According to PET-MAD-S 1.6 (machine-learned potential), Sc2AlF9 (P-3m1) (-2.4% biaxial strain in the (0001) plane) has a volume of 14 Å^3/atom.

When unstrained AlAs (zinc blende, F-43m) is measured, the highest zone-centre phonon is 363 cm⁻¹ (Raman). At the DFT-PBEsol level, cubic aluminium arsenide (+1.5% shear strain between [001] and [110]) (remark: without LO-TO splitting) shows a maximum zone-center phonon frequency (no LO-TO splitting) of 355 cm-1.

According to PET-MAD-S 1.6 (machine-learned potential), Hf2AlSi2 (Immm) (-1.6% biaxial strain in the (010) plane) has a wavenumber of the lowest-lying optical phonon at the Brillouin zone centre (negative if imaginary) of 89.79 cm-1.

According to PBEsol+SOC, SnSiGe2 (Pm) has a density of states within about 0.2 eV of the Fermi energy of 0.042 states/eV per atom.

At the DFT (LDA) level, Ti4As5 (I4/m) shows a density of states within about 0.2 eV of the Fermi energy of 0.448 states/eV per atom.

According to vdW-DF3-opt2, Ta2CSi (Pmc2_1) has a ΔE_f of -0.2 eV per atom.

At the DFT-PBEsol level, KIrSe2 (P-3m1) shows an elastic stiffness constant C13 of 34.01 GPa, an elastic stiffness constant C33 of 84.62 GPa, an elastic stiffness constant C44 of 27.57 GPa, a Poisson's ratio (Voigt–Reuss–Hill average) of 0.269, a polycrystalline longitudinal sound velocity of 3.912 km/s and a polycrystalline transverse sound velocity of 2.199 km/s.

At the r2SCAN+SOC level, Ga4AlPSb4 (R3m) shows a ΔE_f of -0.2 eV per atom.

At the DFT-PBEsol level, Ca3HfZr2Sb6 (Cm) shows a ΔE_f of -0.8 eV per atom.

At the r2SCAN+SOC level, PtRh3 (Pmm2) shows a ΔE_f of 0.0 eV per atom.

At the DFT-HSE06 level, BaSnF4 (barium tin tetrafluoride) (Amm2) shows a volume of 19 Å^3/atom.

According to r2SCAN+SOC, PbZn3TeSe2S (Pm) has an average electron effective mass of 0.36 mₑ.

According to DFT-HSE06, Ba2GaVO6 (Fm-3m) has an average electron effective mass of 1.64 mₑ.

At the DFT-r2SCAN level, Hg4SeTe3 (Pm) shows a calculated band gap E_g of 0.0 eV.

At the DFT (LDA) level, Sn3Sb2Se6 (P-31m) shows a bulk modulus B_0 of 45 GPa.

At the DFT-PBEsol level, post-perovskite calcium tin oxide shows a ΔE_f of -2.4 eV per atom.

At the MS-B86bl level, TiCuSi2 (P4/nmm) shows a calculated band gap E_g of 0.0 eV.

According to DFT-HSE06, NbMo4 (R-3m) has a density of states within about 0.2 eV of the Fermi energy of 0.386 states/eV per atom, a G_VRH of 115.6 GPa, a Young's modulus (Voigt–Reuss–Hill average) of 303.1 GPa, an elastic stiffness constant C11 of 413.1 GPa, an elastic stiffness constant C12 of 177.9 GPa and an elastic stiffness constant C13 of 207.9 GPa.

According to DFT (LDA), HfZr2Se3Te3 (Cm) (remark: doubtful: it includes the strain energy of another functional's geometry) has a ΔE_f of -1.1 eV per atom.

At the SevenNet-l3i5 (machine-learned potential) level, ScNbO4 (C2/m) (remark: without LO-TO splitting) shows a maximum zone-center phonon frequency (no LO-TO splitting) of 845 cm-1.

At the PBEsol+D3(BJ) level, SnPb2CGe2 (I-4m2) shows a density of states within about 0.2 eV of the Fermi energy of 0.276 states/eV per atom.

At the DFT-HSE06 level, MoNb6Pd (I4/mmm) shows a ΔE_f of -0.1 eV per atom.

According to PBE0, InAl2P3 (Imm2) (on the lattice of InAl2As3) has a calculated lowest direct bandgap of 2.876 eV.

At the DFT-PBEsol level, NaRuF6 (R-3) (-1% biaxial strain in the (0001) plane) (remark: doubtful: it relaxed to a cell whose proportions differ from the given one's by over 8%; without LO-TO splitting) shows a maximum zone-center phonon frequency (no LO-TO splitting) of 652 cm-1.

According to DFT-PBEsol, ZnSc2InN (P4/mmm) (on the lattice of MgSc2InN) (remark: doubtful) has an isotropically averaged Drude plasma energy of 3.467 eV, a ħω_p,c of 3.299 eV and a bulk resistivity × MFP, c direction of 27.23 10⁻¹⁶ Ω m².

According to MACE-MPA-0 (machine-learned potential), GaAl3N2As2 (Cm) (remark: doubtful: it relaxed to a cell whose proportions differ from the given one's by over 8%) has a volume of 16 Å^3/atom.

According to DFT-HSE06, Zr2InAl (P4/mmm) has a ΔE_f of -0.5 eV per atom.

At the DFT-r2SCAN level, Y2Zr2Ag (I4/mmm) shows a wavenumber of the lowest-lying optical phonon at the Brillouin zone centre (negative if imaginary) of 76.68 cm-1.

At the SevenNet-l3i5 (machine-learned potential) level, Mg2PtAg (P4/mmm) shows a bulk modulus B_0 of 96 GPa.

At the MACE-MPA-0 (machine-learned potential) level, ScZrTi2P2 (I4mm) shows an elastic stiffness constant C44 of 82.13 GPa, a Poisson's ratio (Voigt–Reuss–Hill average) of 0.263, a polycrystalline longitudinal sound velocity of 7.087 km/s, a polycrystalline transverse sound velocity of 4.019 km/s and a θ_D from elastic constants of 522.8 K.

At the DFT-HSE06 level, Y2ZnSb4 (P-4m2) shows a volume of 26 Å^3/atom.

At the DFT-PBEsol level, Li2PtO3 (lithium platinate) (C2/m) (at 10 GPa) shows a volume of 9 Å^3/atom.